Computed values

compound & symmetry & system & method & remark & result & observed \\
\hline
RbCu₂VS₄ & Ama2 & - & r²SCAN & - & shear modulus μ 13 GPa; Young's modulus 33 GPa & - \\
YGa6 & P4/nbm & - & r²SCAN & - & heat of formation -0.35 eV/atom & - \\
α-PbO2 & Pbcn & - & r2SCANh & - & heat of formation -0.93 eV/atom & formation enthalpy -265.95 kJ/mol (α (columbite type)) \\
scandium orthotantalate & C2/m & - & r²SCAN & - & shear modulus μ 47 GPa; Young's modulus 130 GPa & - \\
SrPd₂Zn₃ & P6/mmm & - & r²SCAN & - & magnetic moment 0.00 μB per atom & - \\
Ni₅GeP & P4/mmm & - & PBEsol & - & magnetic moment 0.00 μB per atom & - \\
CaSnO2 & Pmmn & - & r2SCAN+rVV10 & no self-trapped carrier was found & stabilisation energy of the self-trapped hole relative to the delocalised hole 0.00 eV & - \\
Ra₃Ga₅ & P6₃/mmc & (0001) facet & RPBE & relaxed again to a c axis 7% longer than its try's & DFT (RPBE) adsorption energy for N* 0.17 eV & - \\
CaGaP & Pnma & (101) surface & r²SCAN & - & E_surf 0.80 J m-2 & - \\
manganomanganic oxide & I4₁/amd & - & r2SCAN+U+rVV10 & - & volume 11.2 Å³/atom & volume 11.25 Å³/atom (295 K, diffraction) \\
Ta2WOs & Fm-3m & (331) surface & r²SCAN & - & E_surf 3.52 J m-2 & - \\
BiSbTe₃ & R3m & - & vdW-DF-cx & - & vacuum level offset ΔE_vac between the two sides of an isolated layer 0.05 eV & - \\
Ba₇Sr₈MoO₁₆ & C2/m & - & r²SCAN & - & bulk elastic modulus 81 GPa & - \\
Cu₁₆Zn₈Sn₇MoS₃₂ & I4̄ & - & r²SCAN & - & calculated bandgap energy 0.56 eV & - \\
titanium diantimonide & I4/mcm & (312) facet & r²SCAN & - & work function φ 4.54 eV & - \\
CeIn₂Bi & P4/mmm & (101) facet & r²SCAN & - & work function φ 3.35 eV & - \\
La3IrGe2 & Pnma & - & PBEsol & - & shear modulus μ 26 GPa; Young's modulus 68 GPa & - \\
SrCd₁₅Zn₁₆Se₃₂ & I4̄m2 & - & HSEsol & - & calculated density 5.48 g/cm3; energy relative to the most stable decomposition products 33 meV/atom & - \\
TiTa2N4 & Cmcm & - & r²SCAN & - & volume 10.6 Å³/atom & - \\
chalcopyrite MgSnAs₂ & - & - & r²SCAN & - & calculated density 4.40 g/cm3; energy relative to the most stable decomposition products -40 meV/atom; cohesive energy 3.09 eV/atom & - \\
In26AlP27 & F-43m & - & r2SCAN+rVV10 & - & shear modulus μ 34 GPa; Young's modulus 89 GPa & - \\
Y₁₁PdF₃₆ & P1 & - & HSE06 & - & calculated bandgap energy 3.23 eV & - \\
Zr₂ZnIn₃ & Cmmm & (131) facet & r²SCAN & on (131), with the saddle 0.11 eV below the gas & dissociative adsorption barrier of gas-phase NH₃ (r2SCAN) 0.00 eV & - \\
Cs₂NaVO₄ & P2₁/m & - & r2SCAN+rVV10 & - & magnetic moment 0.00 μB per atom & - \\
Ti₄NbC₄N & C2/m & - & r²SCAN & - & magnetic moment 0.00 μB per atom & - \\
Zn₁₆PtSi₁₅O₄₈ & P1 & - & HSE06 & - & calculated bandgap energy 2.62 eV & - \\
LaC2IO6 & C2/c & - & HSE06 & - & calculated bandgap energy 3.86 eV & - \\
Zn₃TeSe₂ & Cc & Na interstitial defect & the study of a defect (r2SCAN+rVV10, against HSE06's band edges) & - & mid-gap defect formation energy in the most favourable chemical-potential limit 0.92 eV; interstitial E_f at EF = Eg/2 (elemental chemical potential) -0.20 eV & - \\
V2O5 & C2/m & - & r2SCAN+rVV10 & - & volume 12.3 Å³/atom & volume 12.42 Å³/atom (diffraction) \\
LaAlH₆ & R3̄m & - & HSE06 & - & heat of formation -0.40 eV/atom & - \\
Sc₃Ni₂Ir & P3̄m1 & (112̄0) facet & r2SCAN+rVV10 & - & work function φ 3.87 eV & - \\
Cs₂P₃ & Fmmm & (111) facet & r2SCAN+rVV10 & - & E_surf 0.22 J m-2 & - \\